Q: What does r2SCAN give for Li3NpS4 in C2/c?
A: The net magnetic moment is 0.25 μB/atom.

Q: What does HSE06 give for Ta3NbW2Ru2 in Pmm2?
A: The density of states within about 0.2 eV of the Fermi level is 0.250 states/eV per atom.

Q: What does optB88-vdW give for Nb3Co2NiSi3 in P3m1 (ε_[0001] = -1%, uniaxial)?
A: The density of states within about 0.2 eV of the Fermi level is 0.478 states/eV per atom.

Q: What does r2SCAN give for a two-dimensional structure of SnMoTe4?
A: The mean distance to the nearest neighbour is 2.830 Å, the height between the outermost atoms is 4.593 Å, the lattice constant a is 3.657 Å, the lattice constant b is 6.283 Å and the mean distance from the Sn site to its 8 nearest neighbours is 3.036 Å.

Measurements on Pb3O4 (P42/mbc) at ambient pressure find a volume of 18.20 Å³/atom (293 K, diffraction).
Task: estimate the r2SCAN result for Pb3O4 in Pbam (at p = 6 GPa).
Answer: volume 15.5 Å³/atom

Task: estimate the PBEsol result for LaPtAl2 in Cmcm.
Answer: formation energy -0.90 eV/atom

When Ba2In2O5 (Ima2) is measured, the optical gap is 2.94 eV (at an unstated temperature, by diffuse reflectance spectroscopy, on a polycrystal).
Task: estimate the PBEsol result for Ba2In2O5 in Ima2.
Answer: theoretical smallest direct gap 0.975 eV

Task: estimate the PBEsol result for As4SSe5 in C2/m.
Answer: volume 22.9 Å³/atom

Task: estimate the MACE-MPA-0+D3(BJ) (machine-learned potential) result for SrRuTeO6 in P-31c.
Answer: transverse speed of sound in a polycrystal 2.688 km/s and elastic Debye temperature 366.9 K

Q: What does rev-vdW-DF2 give for PtNb2Se6 in C2/m?
A: The density of states within about 0.2 eV of the Fermi level is 0.213 states/eV per atom.

Q: What does CHGNet 0.3.0 (machine-learned potential) give for FeAlO4 in I41md?
A: The lowest optical phonon at the zone centre (negative if imaginary) is 118.1 cm⁻¹.

Task: estimate the PET-OMat-S (machine-learned potential) result for Pb7S2Se2Te3 in C2/m.
Answer: shear modulus (Hill average) 19.53 GPa, Young's modulus (Hill average) 50.41 GPa, Poisson's ratio (Hill average) 0.290, longitudinal speed of sound in a polycrystal 2.919 km/s, transverse speed of sound in a polycrystal 1.587 km/s and elastic Debye temperature 167.0 K

Q: What does PBEsol give for SrZnC2O6 in R-3?
A: The mean electron effective mass is 0.96 m_e.

Task: estimate the PET-OMat-S+D3(BJ) (machine-learned potential) result for SnSSe in P6_3mc ((0001) in-plane biaxial strain of +3%, no out-of-plane cell relaxation) (remark: without LO-TO splitting).
Answer: highest zone-center phonon frequency 295 cm-1

Task: estimate the PBEsol result for MnAsSiO in Pmma (remark: not the ground state).
Answer: density of states within about 0.2 eV of the Fermi level 0.584 states/eV per atom, spin polarisation near the Fermi level -13.57 % and largest spin moment on one atom 2.850 μB

Task: estimate the DD-r2SCANH result for MgHg2Zn3Te6 in Pmm2.
Answer: theoretical smallest direct gap 1.499 eV

Q: What does HSE06 give for TiCu3 in Pm-3m?
A: The largest spin moment on one atom is 1.498 μB.

Q: What does SevenNet-0 (machine-learned potential) give for TiCo7 in P-6m2 (+1.5% equibiaxial strain in (0001))?
A: The volume is 11.5 Å³/atom.

Q: What does r2SCAN+rVV10 give for Sn2PtTe6 in P-3m1?
A: The formation energy is -0.25 eV/atom.

Q: What does HSE06+D3(BJ) give for NbW3S3Se5 in P3m1 (at 2 GPa)?
A: The density of states within about 0.4 eV of the Fermi level is 0.165 states/eV per atom.

Q: What does BEEF-vdW give for ScCoF6 in R-3 (on the lattice of TlCoF6)?
A: The spin polarisation near the Fermi level is -100 % and the largest spin moment on one atom is 3.133 μB.

Task: estimate the GW (G0W0 from r2SCAN) result for Li9BiSb2 in Immm (+1.5% equibiaxial strain in (001)).
Answer: theoretical smallest direct gap 1.320 eV

Task: estimate the PBEsol result for Co2NiGa in P4/mmm (magnetic ordering: 90° spiral).
Answer: net magnetic moment 0.00 μB/atom

Q: What does MS0 give for Sn4SSe3 in C2/m (ε_[001] = -1.6%, uniaxial)?
A: The volume is 26.2 Å³/atom.